monoclinic AlGa₄P₄Sb in #8; PBE; directionally averaged hole effective mass (harmonic mean) 0.279 m_0; energy of mixing ΔE_mix (reference states: Ga₅P₄Sb and Al₅P₄Sb, both in space group Imm2) -6.522 meV per atom
monoclinic LuYO₃ in #8; PBEsol (remark: doubtful); directionally averaged hole effective mass (harmonic mean) 2.547 m_0
tetragonal Y₂VPO₈ in #119; PBEsol (remark: doubtful); directionally averaged hole effective mass (harmonic mean) 4.384 m_0
triclinic CsKTl₂O₂ in #2; r2SCAN (remark: doubtful); directionally averaged hole effective mass (harmonic mean) 1.751 m_0
tetragonal Mg₂SnSiP₄ in #82; PBE+D3; directionally averaged hole effective mass (harmonic mean) 0.388 m_0; highest phonon frequency at q = 0 for the cell used in the calculation 462.5 cm⁻¹; energy of mixing ΔE_mix (reference states: MgSiP₂ and MgSnP₂, both in space group I-42d) 4.029 meV per atom
monoclinic ScInGaAl₂N₅ in #8; AM05 (remark: doubtful); directionally averaged hole effective mass (harmonic mean) 1.742 m_0
alpha-GeSe in Pnma, sheet, 4 layers; r2SCAN+rVV10; directionally averaged hole effective mass (harmonic mean) 0.323 m_0
In2GaAl3Sb2As4 in Cm; r2SCAN; directionally averaged hole effective mass (harmonic mean) 0.148 m_0; energy of mixing ΔE_mix (reference states: In₂GaAl₃Sb₆ and In₂GaAl₃As₆, both in space group Cm) 13.21 meV per atom
tetragonal HfZrSiGeO₈ in #82; PBE; directionally averaged hole effective mass (harmonic mean) 1.536 m_0; highest phonon frequency at q = 0 for the cell used in the calculation 820.8 cm⁻¹; energy of mixing ΔE_mix (reference states: HfZrGe₂O₈ and HfZrSi₂O₈, both in space group I-4) 4.960 meV per atom
orthorhombic Ga₂Al₄SbPAs₄ in #21; LDA; directionally averaged hole effective mass (harmonic mean) 0.165 m_0
monoclinic H₄SnN₂F₂ in #12; rev-vdW-DF2 (remark: doubtful); directionally averaged hole effective mass (harmonic mean) 1.032 m_0
monoclinic Sb₄Se₃Te₃ in #12; PBE (remark: doubtful: the gap is so narrow that the bands may be inverted); directionally averaged hole effective mass (harmonic mean) 0.230 m_0
trigonal ZrMoTeO₈ in #156; PBE+D3(BJ) (remark: doubtful); directionally averaged hole effective mass (harmonic mean) 4.870 m_0
monoclinic HfGeSi₄N₈ in #6; PBEsol; directionally averaged hole effective mass (harmonic mean) 1.267 m_0
tetradymite-type Bi₂Se₂Te; LDA; directionally averaged hole effective mass (harmonic mean) 0.133 m_0
Sr2PbAl3Ge3H3 in R3; MS2; directionally averaged hole effective mass (harmonic mean) 0.591 m_0
orthorhombic germanium monosulfide in #62; r2SCAN+rVV10; directionally averaged hole effective mass (harmonic mean) 0.458 m_0; vs expt.: hole mass = 1.59 m_e (orthorhombic layered, along b, 77 K, ARPES)
tetragonal Tl₃SiF₇ in #127; PBEsol (remark: doubtful); directionally averaged hole effective mass (harmonic mean) 1.192 m_0
monoclinic SnGeS₂Se₂ in #6; PBE+D3 (remark: doubtful: the gap is so narrow that the bands may be inverted); directionally averaged hole effective mass (harmonic mean) 0.551 m_0
SnSi2GeO8 in Pmmm; PBEsol; directionally averaged hole effective mass (harmonic mean) 1.379 m_0; highest phonon frequency at q = 0 for the cell used in the calculation 913.0 cm⁻¹
monoclinic Zn₂SiGeN₄ in #7; GLLB-SC (remark: doubtful); directionally averaged hole effective mass (harmonic mean) 1.170 m_0
tetragonal GeSiO₄ in #109; r2SCAN; directionally averaged hole effective mass (harmonic mean) 1.269 m_0
triclinic HgMgZn₂S₂Se₂ in #1; PBE; directionally averaged hole effective mass (harmonic mean) 0.284 m_0; energy of mixing ΔE_mix (reference states: HgZn₃S₂Se₂ and HgMg₃S₂Se₂, both in space group Cm) 10.85 meV per atom
La2HfTiO7 in Imma; PW91 (remark: doubtful); directionally averaged hole effective mass (harmonic mean) 0.740 m_0